Computed values

Ge3N8Sn3 [R-3m], biaxially strained by +2% in the (11-20) plane by rSCAN => electron band mass 0.13 m_e
cubic Br3CsPb [Pm-3m], applied [110]–[001] shear of +3.6% by PBEsol => total energy per atom referenced to zero strain 0.664 meV/atom, shearing stress (τ) 0.147 GPa
As2Ga3P [P3m1] by MS2 => ΔHf -0.36 eV per atom
PbFCl-type BaFI, under uniaxial strain of +0.8% in the [100] direction by PBEsol => minimum optical phonon frequency ω_min at the Γ point (imaginary modes negative) 65.74 cm^-1, relative permittivity εr (electronic contribution, averaged over directions) 3.899, mean long-wavelength refractive index 1.975
AlGaN2 [P3m1] by HSE06 => theoretical Eg^dir 4.225 eV
cubic O3SrTi [Pm-3m], under uniaxial strain of -1% in the [001] direction by LDA => electron band mass 0.55 m_e [expt.: O3SrTi (Pm-3m): electron mass = 1.5 mₑ (a cyclotron mass, at a low temperature, by quantum oscillations, on electron-doped single crystals)]
alpha-AlNaO2, +2.4% equibiaxial strain in (0001), other strain components zero by PBE => total energy per atom referenced to zero strain 12.95 meV/atom, mean in-plane normal stress in the tension-positive convention 8.696 GPa
pentlandite Co9S8, biaxially strained by +0.75% in the (110) plane by r2SCAN => density of states N(E) averaged over approximately EF ± 0.4 eV 0.422 states/eV per atom, total energy per atom referenced to zero strain 1.090 meV/atom, mean in-plane normal stress in the tension-positive convention 1.886 GPa
NiAl [R-3m], +0.8% biaxial strain in the (0001) plane by PBE (remark: without LO-TO splitting) => highest optical phonon frequency at Γ 338 cm^-1
CaKNbO6Sn [F-43m] by PBEsol => cell volume per atom 12.9 A^3/atom
BiI3-type Cl3Fe by HSEsol (remark: not the ground state) => net magnetization 1.25 μB per atom
zinc-blende GeSi [F-43m], biaxially strained by -0.75% in the (001) plane by GLLB-SC => electron band mass 0.27 m_e
SrSnS3 [Pnma] by HSEsol => theoretical VBM–CBM gap 1.45 eV
AlIn3N7Sc3 [Cm] by mBJ => theoretical VBM–CBM gap 2.19 eV
Mg [Fm-3m] by PBEsol => density of states N(E) averaged over approximately EF ± 0.2 eV 0.481 states/eV per atom, modulus of rigidity (Hill average) 15.95 GPa, E_VRH 41.86 GPa, νH 0.312, polycrystalline P-wave velocity 5.723 km/s, transverse elastic wave velocity in the polycrystal 2.992 km/s [expt.: Mg (P63/mmc): shear modulus = 17 GPa (approximate engineering value), longitudinal speed of sound = 5800 m/s, or 5.8 km/s (typical value), transverse speed of sound = 3050 m/s, or 3.05 km/s (mean value); Mg (hcp, P63/mmc): Young's modulus = 45 GPa (298 K), Poisson's ratio = 0.29 (polycrystal)]
Ag2GaPt [F-43m] by PBE => theoretical density 12.11 g/cm3, mean nearest-neighbour (NN) spacing 2.776 angstrom, unit-cell parameter a 6.412 angstrom, mean bond length between the Ag site and its 8 nearest neighbours 2.776 angstrom
MoS6Se2W3 [Cm], under uniaxial strain of +1.6% in the [001] direction by GFN1-xTB (tight binding) => reciprocal of the direction-averaged inverse hole effective mass 1.199 m_e
Co2NiRuSi8 [P2/m] by PET-OMat-S (machine-learned potential) (remark: without LO-TO splitting) => highest optical phonon frequency at Γ 364 cm^-1
Sn6TiW [C2/m] by r2SCAN => net magnetization 0.09 μB per atom
Mo4Se3Te5 [Pm] by r²SCAN+D3(BJ) => density of states N(E) averaged over approximately EF ± 0.4 eV 0.274 states/eV per atom
AuClCuI [Pmm2] by PBE+D3(BJ) => ΔHf -0.10 eV per atom
YAlO3 [R-3c] by PBEsol+D3(BJ)-ATM => cell volume per atom 9.9 A^3/atom [expt.: YAlO3 (P63/mmc): volume = 12.34 Å³/atom (diffraction)]
Hf2S8TiZr [C222], under uniaxial strain of +1% in the [001] direction by PET-OMAD-S (machine-learned potential) => cell volume per atom 21.6 A^3/atom
BrK4P [R-3m] by PBEsol (remark: without LO-TO splitting) => highest optical phonon frequency at Γ 217 cm^-1